Within optB88-vdW, Va_I^0 (site 1 of 3) in ordered MgBr0.5I1.5 (Pm, No. 6) (24-atom cell) is found to have a net spin magnetization integrated over the cell of 1 μ_B and a maximum spin magnetic moment on a single atom of 0.035 μ_B.
Va_La^0 in LaAg2O4 (I4_1/a, No. 88) (28-atom cell) was studied in HSE06, where its density of states within about 0.4 eV of the Fermi energy equals 0.246 states/eV per atom.
Within PBEsol, Zr4TiC5 (I4/mmm) is found to have a density of states within about 0.2 eV of the Fermi energy of 0.148 states/eV per atom, a modulus of rigidity (Hill average) of 169.6 GPa, an aggregate Young's modulus Y (VRH) of 411.4 GPa, a stiffness matrix element C11 of 459.4 GPa, a stiffness matrix element C12 of 146.4 GPa and a stiffness matrix element C13 of 108.6 GPa.
Within PET-OMat-S (machine-learned potential), SrAu2SnS4 (I222, No. 23) is found to have an atomic volume of 27 Å3/atom.
Within PBEsol, TaRh7 (Fm-3m, No. 225) is found to have a density of states within about 0.4 eV of the Fermi energy of 1.023 states/eV per atom.
A (100) surface slab of CaAl2Te4 (about 12 Å thick (on the ordered crystal's own axes)) was studied in HSE06, where its ionization energy equals 6.0 eV.
Pb_i^0 in CaPb4S5 (I4/m, No. 87) (30-atom cell) was studied in r2SCAN, where its maximum host-atom displacement Δr_max equals 1.326 Å.
InGa2P2Sb (Imm2, No. 44) was studied in SevenNet-0 (machine-learned potential), where its modulus of rigidity (Hill average) equals 19.96 GPa, its aggregate Young's modulus Y (VRH) equals 53.09 GPa, its Poisson's ratio (Hill) equals 0.330, its Vickers hardness HV from an empirical formula equals 3.014 GPa, its polycrystalline longitudinal sound velocity equals 4.045 km s⁻¹ and its transverse acoustic velocity vT in polycrystalline form equals 2.038 km s⁻¹.
Experiment gives Pt (Fm-3m) a volume of 15.08 Å³/atom (diffraction). Pt (I4/mmm) was studied in PBEsol, where its atomic volume equals 15 Å3/atom.
an YSc2S3(11-20) slab (P-3m1, No. 164) (7.4 Å film) was studied in r2SCAN, where its density of states within about 0.2 eV of the Fermi energy equals 0.529 states/eV per atom.
a LiBa2CuP2(11-20) slab (P-6m2, No. 187) (8.6 Å film) was studied in HSE06, where its calculated bandgap energy equals 1.4 eV.
Within EAM (force field), CoCu (R-3m, No. 166) (remark: without LO-TO splitting) is found to have a maximum zone-center phonon frequency (no LO-TO splitting) of 301 cm⁻¹.
Within PBEsol, CrFe3Ir4 (I4/mmm, No. 139) (remark: doubtful) is found to have an atomic volume of 13 Å3/atom.
Within rev-vdW-DF2, a (110) surface slab of YSi2 (about 8 Å thick) is found to have an E_vac − EF of 4.1 eV.
Within HSE06, a PbTe2(001) slab (Pnnm, No. 58) (11.8 Å film) is found to have a calculated bandgap energy of 0.6 eV.
2H-BaNiO3 (P6_3/mmc, No. 194) was studied in GW (G0W0@HSE06), where its calculated largest gap near EF equals 3.817 eV and its calculated energy gap between occupied and unoccupied states equals 3.817 eV.